Computed values

1. RuAl2 (I4/mmm), pressure: 12 GPa: GGA-PBE (remark: without LO-TO splitting) highest-frequency Γ mode without LO–TO splitting 471 cm^-1
2. AgAsBr4 (C2/m): MACE-MPA-0+D3(BJ) (machine-learned potential) (remark: without LO-TO splitting) highest-frequency Γ mode without LO–TO splitting 220 cm^-1
3. Pb2NbTiO6 (R3m): SevenNet-l3i5 (machine-learned potential) (remark: without LO-TO splitting) highest-frequency Γ mode without LO–TO splitting 681 cm^-1
4. 2H-Si0.5Ge0.5, ε = +2.4% along [11-20], all other strain components zero: GGA-PBEsol (remark: without LO-TO splitting) highest-frequency Γ mode without LO–TO splitting 397 cm^-1; vs expt.: Si0.5Ge0.5 (diamond-type random alloy, Fd-3m): highest zone-centre phonon 490 cm⁻¹ (film, 300 K, Raman scattering)
5. Ge11Sn3 (Cm): PET-OMAD-S (machine-learned potential) (remark: without LO-TO splitting) highest-frequency Γ mode without LO–TO splitting 266 cm^-1
6. ordered ZnS0.5Se0.5 (P3m1): GGA-PBEsol (remark: without LO-TO splitting) highest-frequency Γ mode without LO–TO splitting 302 cm^-1
7. VN (vanadium nitride) (P63/mmc), (0001) biaxial strain, ε = -3%: GGA-PBEsol (remark: without LO-TO splitting) highest-frequency Γ mode without LO–TO splitting 668 cm^-1
8. L10 PtZn: PET-OMat-S (machine-learned potential) (remark: without LO-TO splitting) highest-frequency Γ mode without LO–TO splitting 189 cm^-1
9. TaNi2 (I4/mmm): GGA-PBEsol (remark: without LO-TO splitting) highest-frequency Γ mode without LO–TO splitting 257 cm^-1
10. YAlN2 (R3m): PET-OMAD-S (machine-learned potential) (remark: without LO-TO splitting) highest-frequency Γ mode without LO–TO splitting 703 cm^-1
11. Nb3MoO6 (R3): CHGNet 0.3.0 (machine-learned potential) (remark: without LO-TO splitting) highest-frequency Γ mode without LO–TO splitting 689 cm^-1
12. cubic Laves phase SrRh2: GGA-PBEsol (remark: without LO-TO splitting) highest-frequency Γ mode without LO–TO splitting 226 cm^-1